Calculated properties

According to EAM (force field), TiAl (P-3m1) (remark: doubtful: it relaxed to a cell whose proportions differ from the given one's by over 8%) has an atomic volume of 17.0 A^3/atom.
According to HSEsol, ordered Si$_{1.5}$Ge$_{1.5}$N$_{4}$ (Pm) has a computed energy band gap of 4.82 eV.
At the DFT (PBE) level, the neutral point defect V$_{\mathrm{Cd}}$ (site 1 of 6) in Cd$_{6}$S$_{3}$Se$_{2}$Te (P3m1) (36-atom host supercell, chemical potentials taken from the elemental phases) shows a defect formation energy of 3.59 eV.
At the DFT (PBE) level, the (1 1 0) surface of SrMg (Pm$\bar{3}$m) (thickness t = 8.9 Å) shows a computed energy band gap of 0.00 eV.
At the HSE06@PBE level, the (11-20) surface of InAlN2 (P3m1) (6.6 Å film) shows an electron affinity (EA) of 4.03 eV.
At the revPBE+D3(BJ) level, the point defect In$_{\mathrm{Sn}}$ (next to 6 S) in ordered SnS$_{1.75}$Te$_{0.25}$ (R3m) (sublattice concentration 1/8) (remark: doubtful) shows a M$_{tot}$ per cell of 0.000 Bohr magnetons and a largest local spin magnetic moment μ$_{spin}$ of 0.000 Bohr magnetons.
At the DFT-LDA level, the point defect In$_{\mathrm{Ge}}$ (next to 2 Ge and 2 Si) in ordered Ge$_{0.4}$Si$_{0.6}$ (P$\bar{1}$) (sublattice concentration 1/16) (remark: doubtful: it includes the strain energy of another functional's geometry) shows a substitution energy of 0.81 eV.
At the DFT (PBEsol) level, the (11$\bar{2}$0) surface of Si$_{3}$C (R3m) (thickness t = 6.8 Å) shows an electron work function of 4.71 eV.
According to HSE06 hybrid DFT, the (0 1 0) surface of RuAs$_{4}$ (P2$_{1}$/c) (thickness t = 5.1 Å) has a computed energy band gap of 0.00 eV.
According to DFT (PBE), Ba$_{2}$SrCa$_{15}$ (C2/m) has a ΔH$_{f}$ of 0.02 eV atom⁻¹.
At the PET-OMat-S (machine-learned potential) level, the (1 1 0) surface of VPtSi (F$\bar{4}$3m) (thickness t = 10.2 Å) shows a γ$_{surf}$ of 1.69 J/m2.
At the DFT (PBE) level, Hf$_{2}$SnGeO$_{8}$ (Immm) shows a mean nearest-neighbour (NN) distance of germanium for a coordination number of 6 of 1.961 angstrom.
At the HSE06 hybrid DFT level, tohdite (HAl$_{5}$O$_{8}$) shows a computed max. energy gap near E$_{F}$ of 6.971 eV and a computed HOMO-LUMO energy gap ΔE$_{HL}$ of 6.971 eV.
At the r²SCAN+rVV10 level, a (11$\bar{2}$0)-oriented slab of TlBiTe$_{2}$ (ca. 11 Å thick, outermost bismuth exchanged for antimony) shows an electron affinity (EA) of 4.37 eV.
At the vdW-DF-C09 level, the (100) surface of InScO3 (C2/m) (5.8 Å film) (remark: doubtful: it includes the strain energy of another functional's geometry) shows a γ$_{surf}$ of 1.32 J/m2.
According to HSE06@PBE, the neutral point defect Be$_{\mathrm{i}}$ in BeSe (P6$_{3}$mc) (biaxially strained by -3% in the (0001) plane, cell of 36 atoms) has a computed max. energy gap near E$_{F}$ of 2.248 eV and a computed HOMO-LUMO energy gap ΔE$_{HL}$ of 2.248 eV. When undoped BeSe (F-43m) is measured, the band gap is 4.2 eV.
According to DFT-LDA, MgCdCaO$_{3}$ (C2/m) (remark: doubtful) has a harmonic average of the effective mass of holes over crystal directions of 2.549 mₑ.
At the PET-MAD-S 1.6 (machine-learned potential) level, CaV2O6 (C2/m) shows an atomic volume of 15.4 A^3/atom.
At the r²SCAN+rVV10 level, CuCdSn$_{2}$O$_{6}$ (R3) shows a density of electronic states g(E) within roughly 0.4 eV on either side of the Fermi level of 0.246 states/eV per atom, a spin polarization ratio near the Fermi energy of -99.84 % and a largest local spin magnetic moment μ$_{spin}$ of 0.673 Bohr magnetons.
At the DFT (PBE) level, HCu2PO5 (Pnnm) shows an a-axis lattice constant of 8.138 angstrom, a b-axis lattice constant of 8.557 angstrom and a unit-cell parameter c of 5.995 angstrom. As measured, it has a = 8.055, b = 8.375, c = 5.882 Å (180 K, diffraction, on the paper's own axes).
At the PBE+D3(BJ) level, epsilon-InSe (P$\bar{6}$m2) shows a computed max. energy gap near E$_{F}$ of 0.320 eV and a computed HOMO-LUMO energy gap ΔE$_{HL}$ of 0.320 eV. Experiment gives it a band gap of 1.31 eV (4 K, near-band-edge photoluminescence peak).
According to PW91, the (11$\bar{2}$0) surface of θ-TaN (P$\bar{6}$m2) (thickness t = 10.2 Å) has a density of electronic states g(E) within roughly 0.2 eV on either side of the Fermi level of 0.414 states/eV per atom.
According to PET-OMAD-S (machine-learned potential), the point defect In$_{\mathrm{Al}}$ in PtCuAl$_{4}$ (I422) (sublattice concentration 1/16) has a substitution energy of 0.56 eV.
According to DFT (PBE), the (1 0 0) surface of TaW (Cmmm) (thickness t = 6.5 Å) has an electron work function of 4.02 eV.
At the DFT (PBE) level, the (10$\bar{1}$0) surface of NiFe (R$\bar{3}$m) (thickness t = 5.8 Å) shows a density of electronic states g(E) within roughly 0.2 eV on either side of the Fermi level of 1.149 states/eV per atom, a spin polarization ratio near the Fermi energy of -72.54 % and a largest local spin magnetic moment μ$_{spin}$ of 2.904 Bohr magnetons.
At the r2SCAN meta-GGA level, Pb$_{6}$Zr$_{3}$Ti$_{3}$O$_{17}$Cl (Cm) shows a largest local spin magnetic moment μ$_{spin}$ of 0.216 Bohr magnetons.
According to DFT (PBE), the (1 1 0) surface of Cu (Fm$\bar{3}$m) (thickness t = 8.8 Å) has a density of electronic states g(E) within roughly 0.2 eV on either side of the Fermi level of 0.284 states/eV per atom.
At the MACE-MPA-0 (machine-learned potential) level, KYSO (P2/m) shows an atomic volume of 22.5 A^3/atom.
According to PBE+D3(BJ), a (100)-oriented slab of InSb (ca. 14 Å thick, outermost antimony exchanged for phosphorus) has a density of electronic states g(E) within roughly 0.2 eV on either side of the Fermi level of 0.496 states/eV per atom.
According to rev-vdW-DF2, a two-dimensional (2D) nanosheet of GeBi$_{2}$Te$_{4}$ (R$\bar{3}$m) (layer number N = 1) has an ionization potential of 5.37 eV.
At the r²SCAN+D3(BJ) level, Li$_{2}$Mg (Cmcm) shows an atomic volume of 19.9 A^3/atom.
At the r2SCAN meta-GGA level, the (1 1 1) surface of Ca$_{2}$OsH$_{6}$ (Fm$\bar{3}$m) (thickness t = 4.1 Å) shows an electron affinity (EA) of 0.79 eV.